Calculations on Y<sub>2</sub>CuGa<sub>8</sub> [P4/mmm] (-0.5% uniaxial strain along [100]) with GGA-PBE yield a mean atomic volume of 18.9 Å³/atom.
Calculations on V<sub>2</sub>Nb<sub>3</sub>Ta<sub>2</sub>C<sub>7</sub> [R3m] (-1% uniaxial strain along [0001]) with PET-OMat-S (machine-learned potential) yield a mean atomic volume of 10.7 Å³/atom.
With GGA-PBEsol, we obtain for hcp Ru [P63/mmc] a mean atomic volume of 13.3 Å³/atom. Experimentally, it has a volume of 13.57 Å³/atom (diffraction).
With GGA-PBE, we obtain for Ba<sub>2</sub>ZrTiO<sub>6</sub> [P4/mmm] (at 8 GPa) a mean atomic volume of 13.6 Å³/atom.